DFT results

crystal	space group	system	method	result	experiment
zirconium orthogermanate	No. 65	-	DFT-PBE	mean electron mass 0.32 m_e	-
calcium dihydride	No. 136	-	DFT-PBE	energy relative to the Pnma structure 110.9 meV/atom	-
TaV2HfSi4	No. 47	P = 4 GPa	DFT-PBEsol	density of states within about 0.2 eV of the Fermi level 0.639 states/eV per atom	-
Al2SeS	No. 31	-	DFT-PBEsol	density 2.828 g/cm³; mean distance to the nearest neighbour 2.367 Å; lattice constant a 3.698 Å; lattice constant b 9.390 Å; lattice constant c 5.580 Å; mean distance from the Al site to its 4 nearest neighbours 2.424 Å	-
MgZnO2	No. 8	-3% (001) biaxial strain, out-of-plane dimension fixed	rigid-ion Morse (force field)	energy relative to the unstrained cell 22.90 meV/atom; mean in-plane stress, positive in tension -11.06 GPa	-
SrFe2As4	No. 70	-	DFT-PBE	largest spin moment on one atom 0.000 μB	-
half-Heusler ScNiSb	No. 216	-	GW (G₀W₀@PBE)	calculated band gap 0.7 eV	band gap 0.38 eV (Arrhenius fit of resistivity)
CuMgO2	No. 123	in the unit cell of CuMnO2	DFT-PBE	net moment 0.0 μB/atom	-
ZrMoN2	No. 166	-	DFT-r2SCAN	volume 11 Å³/atom	-
paraelectric lithium metaniobate	-	-	PBE0@PBE	calculated band gap 5.2 eV	LiNbO3 (R3c): band gap 3.97 eV (optical absorption edge)
Cd3Hg3SeTe5	No. 8	-	DFT-PBEsol	shortest distance from Cd to its first shell of neighbours 2.790 Å; longest distance from Cd to its first shell of neighbours 2.825 Å	-
cubic lanthanum aluminium oxide	No. 221	+2% biaxial strain parallel to (111)	DFT-PBEsol	lowest optical phonon at the zone centre (negative if imaginary) 113.1 cm⁻¹	-